DFT results

## Li2CGe in P63/mmc
GGA-PBEsol results
volume per atom: 12.5 A^3/atom

## delafossite LaCuO2 in R-3m, at 4 GPa
CHGNet 0.3.0 (machine-learned potential) results
volume per atom: 17.7 A^3/atom
expt.: LaCuO2 (R-3m) at ambient pressure: volume = 18.10 Å³/atom (diffraction)

## cubic RhNb3 in Pm-3n, no. 223
SevenNet-l3i5 (machine-learned potential) results
volume per atom: 17.5 A^3/atom
expt.: volume = 16.73 Å³/atom (diffraction)

## Heusler LiNi2Ge in Fm-3m
DFT-LDA results
volume per atom: 10.7 A^3/atom

## ceria (CeO2) in Fm-3m
SevenNet-0 (machine-learned potential) results
volume per atom: 13.6 A^3/atom
expt.: volume = 13.20 Å³/atom (diffraction)

## cassiterite (SnO2), Pnnm starting model
MACE-MPA-0 (machine-learned potential) results
volume per atom: 12.5 A^3/atom
expt.: volume = 11.92 Å³/atom (diffraction)

## cubic Ba in Im-3m, no. 229
PET-OMAD-S (machine-learned potential) results
volume per atom: 58.1 A^3/atom
expt.: volume = 63.44 Å³/atom (300 K, diffraction)

## B2 RuAl in Pm-3m, -1% biaxial strain in the (001) plane
r²SCAN results
volume per atom: 13.1 A^3/atom
expt.: unstrained RuAl (Pm-3m): volume = 13.39 Å³/atom (diffraction)

## tetragonal AlGa2N3 in I-4m2, no. 119
GGA-PBEsol results
volume per atom: 11.1 A^3/atom

## trigonal AlGaPSb in P3m1, no. 156
GGA-PBEsol results
volume per atom: 24.3 A^3/atom

## W2GeSi in P-6m2
r²SCAN results
volume per atom: 15.3 A^3/atom

## cubic V in Im-3m, no. 229
DFT-LDA results
volume per atom: 12.5 A^3/atom
expt.: volume = 13.88 Å³/atom (diffraction)